First-principles data

When Pt2CuAl6 (space group No. 164) is calculated with LDA, the DOS near EF (about ±0.2 eV) is 0.341 states/eV per atom. When TiMoN2 (space group No. 166) is calculated with GGA-PBEsol, the mean atomic volume is 9.6 Å³ per atom. We ran GGA-PBEsol on Fe2Co3Ni3 (space group No. 99) (-2.25% [110] uniaxial strain, lateral dimensions fixed) and found that its DOS near EF (about ±0.2 eV) is 0.812 states/eV per atom, its spin polarization P close to the Fermi level is -51.59 %, its largest single-site spin moment (m_max) is 2.634 μB and its uniaxial stress (tension positive) is -9.899 GPa. When ordered AlTe0.5S0.5 (space group No. 69) is calculated with LDA, the DOS near EF (about ±0.2 eV) is 0.110 states/eV per atom. We ran LAK on ordered Sn0.5Ge0.5 (space group No. 187) (biaxially strained by +2% in the (11-20) plane) and found that its calculated electronic band gap is 0.00 eV. When Cr3Re7 (space group No. 156) is calculated with r²SCAN, the ρ is 17.44 g/cm^3, the ⟨dNN⟩ is 2.596 angstrom, the unit-cell parameter a is 2.739 angstrom, the cell length c is 21.38 angstrom and the Cr-site bond length averaged over the 12 nearest neighbours is 2.635 angstrom. When Ca3LaGe8 (space group P-4m2) is calculated with PET-OMAD-S (machine-learned potential), the lowest optical phonon frequency at Γ (imaginary shown as negative) is -47.62 1/cm. When klockmannite CuSe (space group P63/mmc) (+2% uniaxial strain along [0001], other dimensions held) is calculated with GGA-PBEsol, the ⟨dNN⟩ is 2.360 angstrom, the distance from copper to the closest atom in its first coordination shell is 2.291 angstrom and the distance from Cu to its farthest first-shell neighbor is 2.479 angstrom. When ordered In0.25Ga0.75N (space group No. 8) (biaxially strained by +3% in the (100) plane) is calculated with LDA, the energy relative to the unstrained structure is 23.45 meV per atom and the avg. in-plane stress (+ = tension) is 10.30 GPa. When a 2D sheet of SnZrSe2Te2 is calculated with BLYP, the DOS near EF (about ±0.2 eV) is 0.341 states/eV per atom. We ran MACE-MPA-0+D3(BJ) (machine-learned potential) on InGaAlSb3 (space group P3m1) (+6.75% shear strain between [1-100] and [0001]) and found that its energy relative to the unstrained structure is 8.364 meV per atom and its shear stress σs is 1.300 GPa. We ran GGA-PBE on rhombohedral lanthanum aluminate (P = 2 GPa) and found that its mean atomic volume is 11.1 Å³ per atom. In the lab, LaAlO3 (R-3c) at ambient pressure shows a volume of 10.85 Å³/atom (diffraction). When TiTaNb2N4 (space group No. 123) is calculated with PET-OMat-S (machine-learned potential) (remark: without LO-TO splitting), the highest Γ-point phonon frequency is 620 1/cm. We ran GGA-PBEsol on ordered In0.5Ga0.25Al0.25Sb (space group No. 115) and found that its unit-cell parameter a is 4.477 angstrom, its cell length c is 12.64 angstrom, its ρ is 5.331 g/cm^3, its ⟨dNN⟩ is 2.711 angstrom, its distance from indium to the closest atom in its first coordination shell is 2.800 angstrom and its distance from In to its farthest first-shell neighbor is 2.803 angstrom. We ran rev-vdW-DF2 on Ge2SbGaTe5 (space group No. 156) and found that its enthalpy of formation is -0.12 eV/atom. We ran PW91 on silver diphosphide (space group No. 14) and found that its calculated electronic band gap is 0.63 eV. When Ti2HfCN2 (space group No. 139) (-4.5% uniaxial strain parallel to [001]) is calculated with r2SCAN+D3(BJ), the DOS near EF (about ±0.2 eV) is 0.329 states/eV per atom, the energy relative to the unstrained structure is 46.87 meV per atom and the uniaxial stress (tension positive) is -34.64 GPa. We ran PET-OMat-S (machine-learned potential) on Co6ZrPtGe5 (space group No. 187) and found that its lowest optical phonon frequency at Γ (imaginary shown as negative) is -95.18 1/cm. We ran PBE+D3(BJ) on PbBi6Te10 (space group R-3m) (-1.5% biaxial strain in the (0001) plane) and found that its unit-cell parameter a is 4.336 angstrom, its cell length c is 103.5 angstrom, its ρ is 8.093 g/cm^3, its ⟨dNN⟩ is 3.100 angstrom, its distance from tellurium to the closest atom in its first coordination shell is 3.051 angstrom and its distance from Te to its farthest first-shell neighbor is 3.231 angstrom. Experiment gives unstrained PbBi6Te10 (R-3m) a = 4.401, c = 102.538 Å (powder X-ray diffraction). We ran PBE+U on La2Mn2GeO9 (space group No. 12) and found that its enthalpy of formation is -2.70 eV/atom. We ran LDA on Hg3SeTe2 (space group No. 164) (at the lattice parameters of Pb3SeTe2) (remark: doubtful) and found that its DOS near EF (about ±0.2 eV) is 0.665 states/eV per atom. When SrInVO4 (space group No. 107) is calculated with r²SCAN, the DOS near EF (about ±0.2 eV) is 0.234 states/eV per atom. We ran HSE on Mo3InTe3 (space group P63/m) (-1% uniaxial strain along [11-20]) and found that its calculated electronic band gap is 0.00 eV. In the lab, unstrained Mo3InTe3 (P63/m) shows a band gap of 0 eV (a metal, no gap). We ran PET-OMAD-S (machine-learned potential) on PtGe3Se3Te (space group No. 123) and found that its mean atomic volume is 20.9 Å³ per atom. We ran rev-vdW-DF2 on HfSiC2 (space group No. 160) (biaxially strained by +2% in the (0001) plane) and found that its mean atomic volume is 13.6 Å³ per atom. When tetragonal zirconia is calculated with rigid-ion Morse (force field) (remark: doubtful: this method may have relaxed the cell to another structure than the given one; without LO-TO splitting), the highest Γ-point phonon frequency is 714 1/cm. Experimentally, it has a highest zone-centre phonon of 648 cm⁻¹ (tetragonal, powder, Raman spectroscopy). When elpasolite cesium sodium indium chloride is calculated with LDA, the mean atomic volume is 26.9 Å³ per atom. We ran r²SCAN on SnGeSi (space group P3m1) (-1% uniaxial strain along [11-20]) and found that its unit-cell parameter a is 4.172 angstrom, its cell length c is 10.26 angstrom, its ρ is 4.744 g/cm^3, its ⟨dNN⟩ is 2.510 angstrom, its distance from germanium to the closest atom in its first coordination shell is 2.409 angstrom and its distance from Ge to its farthest first-shell neighbor is 2.636 angstrom. We ran r2SCAN+rVV10 on Al2GeO4F2 (space group Pnma) and found that its effective mass of electrons is 0.45 m0. We ran SevenNet-0 (machine-learned potential) on Sb2Si2O7 (space group No. 227) and found that its G_VRH is 73.58 GPa, its Young's modulus (Voigt–Reuss–Hill average) is 199.7 GPa, its elastic constant C11 is 339.3 GPa, its elastic constant C12 is 179.7 GPa, its elastic constant C44 is 69.69 GPa and its isotropic Poisson ratio (VRH) is 0.357. We ran GGA-PBEsol on MgRuP2 (space group R3m) (at 2 GPa) and found that its DOS near EF (about ±0.2 eV) is 0.841 states/eV per atom and its average Fermi velocity is 3.504 10⁵ m/s. We ran PBE0@PBE on In3P2As (space group No. 9) and found that its calculated electronic band gap is 1.60 eV.